Formula & Symmetry & System & Method & Remark & Result & measured \\
\hline
IrRbS$_{2}$ & R$\bar{3}$m & in the unit cell of KIrS$_{2}$ & GGA-PBEsol & - & theoretical smallest direct gap 1.382 eV & - \\
BaSr5Se3Te3 & Cm & - & r²SCAN & - & hole mass (harmonic mean over directions) 0.456 m_e; highest zone-centre vibration of the computed cell 151.3 cm⁻¹; energy of mixing from Ba2SeTe and Sr2SeTe in the R-3m structure 7.757 meV/atom & - \\
pseudobrookite MgO$_{5}$Ti$_{2}$ & - & - & r2SCAN+rVV10 & - & volume 11.3 Å³/atom & volume = 11.37 Å³/atom (diffraction) \\
Au$_{2}$CuTa & P4mm & - & PBEsol+SOC & - & density of states within about 0.2 eV of the Fermi level 0.625 states/eV per atom & - \\
B$_{2}$NP & I$\bar{4}$2d & external pressure of 6 GPa & DFT-LDA & - & volume 8.1 Å³/atom & - \\
AlCuMg & I4mm & in the unit cell of MgZnAl & r²SCAN & - & resistivity times mean free path, ρλ (along c) 9.049 10⁻¹⁶ Ω m² & - \\
K2RbSc3Se6 & Cm & - & GGA-PBEsol & without LO-TO splitting & highest zone-center phonon frequency 278 cm-1 & - \\
Cs$_{3}$La$_{3}$STe$_{5}$ & Cm & - & GGA-PBEsol & - & volume 40.1 Å³/atom & - \\
InO$_{6}$Pb$_{2}$Ta & P4/mmm & - & HSE & - & theoretical smallest direct gap 3.521 eV & - \\
Ga$_{3}$N$_{4}$Y & R3m & - & DFT-LDA & - & theoretical smallest direct gap 1.553 eV & - \\
AgAl$_{5}$ & P1 & in the unit cell of MgAl$_{5}$ & AM05 & doubtful & density of states within about 0.2 eV of the Fermi level 0.415 states/eV per atom & - \\
BeMgP$_{4}$Sn$_{2}$ & I$\bar{4}$2m & - & r²SCAN & - & lowest optical phonon at the zone centre (negative if imaginary) 96.31 cm⁻¹ & - \\
V4MoAl & P4/mmm & at 2 GPa & r²SCAN & without LO-TO splitting & highest zone-center phonon frequency 356 cm-1 & - \\
Mo$_{2}$S$_{5}$SeSn & Cm & - & rVV10 & - & lowest optical phonon at the zone centre (negative if imaginary) 73.19 cm⁻¹ & - \\
Mo$_{2}$O$_{8}$Zr & C2/m & shear strain of +3.38% between the [100] and [010] directions & rVV10 & without LO-TO splitting & highest zone-center phonon frequency 955 cm-1 & - \\
AlC$_{2}$Ta$_{2}$Zr$_{3}$ & P3m1 & - & OFR2 & doubtful: it includes the strain energy of another functional's geometry & formation energy -0.53 eV/atom & - \\
HgCd3S3Se & R3m & - & Stillinger-Weber (force field) & - & shear modulus (Hill average) 33.84 GPa; Young's modulus (Hill average) 85.51 GPa; elastic constant C11 109.2 GPa; elastic constant C12 37.84 GPa; elastic constant C13 34.14 GPa; elastic constant C33 111.6 GPa & - \\
HfSn2S5Se & P3m1 & - & rVV10 & - & hole mass (harmonic mean over directions) 0.318 m_e; shear modulus (Hill average) 21.76 GPa; Young's modulus (Hill average) 54.58 GPa; elastic constant C11 118.6 GPa; elastic constant C12 30.87 GPa & - \\
Bi$_{2}$La$_{2}$PSbY$_{2}$ & P2/m & biaxially strained by +1.2% in the (100) plane & r²SCAN & - & density of states within about 0.2 eV of the Fermi level 0.110 states/eV per atom; energy relative to the unstrained cell 2.722 meV/atom; mean in-plane stress, positive in tension 1.145 GPa & - \\
ordered ZnS$_{0.5}$Te$_{0.5}$ & R3m & - & GGA-PBEsol & - & volume 23.4 Å³/atom & - \\
La$_{2}$NaO$_{2}$S$_{4}$Ta & P1 & - & MN15-L & - & theoretical band gap 2.05 eV & - \\
CSi$_{7}$Sn$_{2}$ & R3m & - & HSE & - & volume 20.5 Å³/atom & - \\
AlCuHf$_{2}$ & Pmmm & - & r²SCAN & - & formation energy -0.20 eV/atom & - \\
NaCl-type CdS & - & uniaxial [110] strain of +1%, laterally clamped & r²SCAN & - & mean distance to the nearest neighbour 2.730 Å; shortest distance from S to its first shell of neighbours 2.730 Å; longest distance from S to its first shell of neighbours 2.744 Å & - \\
InO$_{8}$RbW$_{2}$ & P$\bar{3}$m1 & - & GGA-PBEsol & - & formation energy -2.09 eV/atom & - \\
AlCu$_{2}$Ti & F$\bar{4}$3m & - & SevenNet-0 (machine-learned potential) & - & lowest optical phonon at the zone centre (negative if imaginary) 137.1 cm⁻¹ & - \\
Li$_{4}$PRb$_{2}$Sb & Pmm2 & in the unit cell of Cs$_{2}$Li$_{4}$PSb & HSE & - & theoretical band gap 0.87 eV & - \\
C$_{2}$Ga$_{2}$HfV$_{3}$ & P3m1 & - & r2SCAN+SOC & - & volume 12.8 Å³/atom & - \\
Co$_{5}$Si & Cmmm & - & MS-B86bl & doubtful: it includes the strain energy of another functional's geometry & formation energy -0.16 eV/atom & - \\
Sb$_{2}$SnTi$_{6}$ & P$\bar{6}$2m & - & r2SCAN+SOC & - & formation energy -0.43 eV/atom & - \\
O$_{4}$PTa & Amm2 & - & r2SCAN+D3(BJ)-ATM & - & mean electron effective mass 1.35 m_e & - \\
BrIK$_{4}$O & I4mm & - & SevenNet-l3i5 (machine-learned potential) & - & shear modulus (Hill average) 4.35 GPa; Young's modulus (Hill average) 11.80 GPa; elastic constant C11 27.00 GPa; elastic constant C12 6.49 GPa; elastic constant C13 7.28 GPa; elastic constant C33 27.21 GPa & - \\